First-principles data

According to DFT (PBE), SnGe₃S₂Se₂ (Imm2) (2 GPa) has a lattice constant a of 5.603 Å, a b-axis length of 5.638 Å, a cell length c of 11.31 Å, a density ρ of 5.192 g/cm³, a mean nearest-neighbour distance of 2.620 Å and a minimum first-shell coordination distance d_min of S of 2.456 Å.
At the r2SCAN meta-GGA level, NbMo₂ (P3̄m1) shows an electronic density of states near the Fermi level (within about 0.2 eV) of 0.832 states/eV per atom and an average v_F of 5.866 10⁵ m/s.
According to DFT (PBEsol), InGaN2 (P3m1) (+2% biaxial strain in the (10-10) plane, other dimensions held) has a total energy per atom referenced to zero strain of 11.46 meV/atom and an average in-plane stress (σ_xx + σ_yy)/2 (tensile > 0) of 6.783 GPa.
In experiments on unstrained Cs2SnCl6 (Fm-3m), the optical gap is 4.39 eV (powder, UV-vis absorption edge). According to r²SCANh, vacancy-ordered double perovskite cesium chlorostannate (Fm3̄m) (+1.2% biaxial strain parallel to (001)) has a calculated direct band gap of 3.962 eV.
According to GFN1-xTB (tight binding), Si₂GeSn (Pmm2) (+3% biaxial strain parallel to (001)) has a total energy per atom referenced to zero strain of 12.11 meV/atom and an average in-plane stress (σ_xx + σ_yy)/2 (tensile > 0) of 2.541 GPa.
At the r2SCAN meta-GGA level, an ultrathin sheet of MoSTe (uniaxially strained by -2% along a shortest lattice vector) (remark: doubtful) shows an electron effective mass of 0.68 m_0.
At the PW91 level, SiPb (I4̄m2) shows a volume of 24.6 Å³ per atom.
Experiment gives SrMnO3 (cubic, Pm-3m) an ordered moment of 2.6 μB (for Mn, 77 K). According to DFT (PBE), 4H-SrMnO3 (P63/mmc) (remark: not the ground state) has a max. atomic spin moment m_s of 2.675 μ_B.
According to optB88-vdW, WReS₂Te₂ (P6̄m2) has a lowest zone-center optical phonon frequency (negative if imaginary) of 25.57 1/cm.
As measured, NaF (Fm-3m) has a volume of 12.44 Å³/atom (303 K, diffraction). At the DFT (PBEsol) level, villiaumite (sodium fluoride) shows a volume of 12.4 Å³ per atom.
At the MACE-MPA-0 (machine-learned potential) level, Hf₂CSi (R3̄m) (2 GPa) shows a volume of 15.4 Å³ per atom.
According to r2SCAN meta-GGA, Pb₈S₇Se (P2/m) (-0.75% biaxial strain parallel to (001)) has a total energy per atom referenced to zero strain of 0.822 meV/atom and an average in-plane stress (σ_xx + σ_yy)/2 (tensile > 0) of -0.622 GPa.
According to PET-MAD-S 1.6 (machine-learned potential), In₂Ga₂N₃Sb (Pm) has a volume of 16.4 Å³ per atom.
According to r2SCAN meta-GGA, CaIrO3 (Cmcm) (+1.6% biaxial strain in the (001) plane) has an electronic density of states near the Fermi level (within about 0.2 eV) of 0.289 states/eV per atom, a near-E_F spin polarization of -67.36 % and a max. atomic spin moment m_s of 0.616 μ_B.
At the DFT (PBEsol) level, LiCdPtSn (F4̄3m) (same cell size and shape as LiMgPtSn) shows a mean nearest-neighbour distance of 2.778 Å and an average Cd-site bond length (8 nearest neighbors) of 2.778 Å.
At the HSE06@PBE level, BaTaSbO₆ (F4̄3m) shows a calculated energy gap of 4.54 eV.